DFT results

WC run on tetragonal Ag₂BInS₄ [I-4], biaxial ε∥ = +2%, (001) plane finished: computed direct gap Eg,dir = 1.221 eV
HSE12s run on tetragonal K₂SnSrTe₄ [I-42m] finished: computed direct gap Eg,dir = 1.788 eV
DFT-HSE06 run on orthorhombic CaPbSnTe₃ [Imm2] finished: computed direct gap Eg,dir = 1.397 eV
DFT-HSE06 run on FeSi-type GeRu, ε_biax = +2.25% in the (111) plane, all other strains zero finished: computed direct gap Eg,dir = 0.680 eV, E_strained − E_unstrained = 20.95 meV/atom, mean in-plane stress (negative in compression) = 10.01 GPa; vs experiment: unstrained GeRu (B20 cubic, P213): band gap 0.15 eV (ceramic, electrical resistivity)
SCAN run on orthorhombic Al₃As₂BP₂ [Pmm2] finished: computed direct gap Eg,dir = 0.999 eV
evGW0@r²SCAN run on orthorhombic Ag₂Te [Cmcm] finished: computed direct gap Eg,dir = 0.981 eV
DD-RSH-CAM run on trigonal BaO₆SnW [P312] finished: computed direct gap Eg,dir = 5.579 eV
DFT-PBEsol run on Ca4BiSe2I [I4/mmm] finished: computed direct gap Eg,dir = 0.952 eV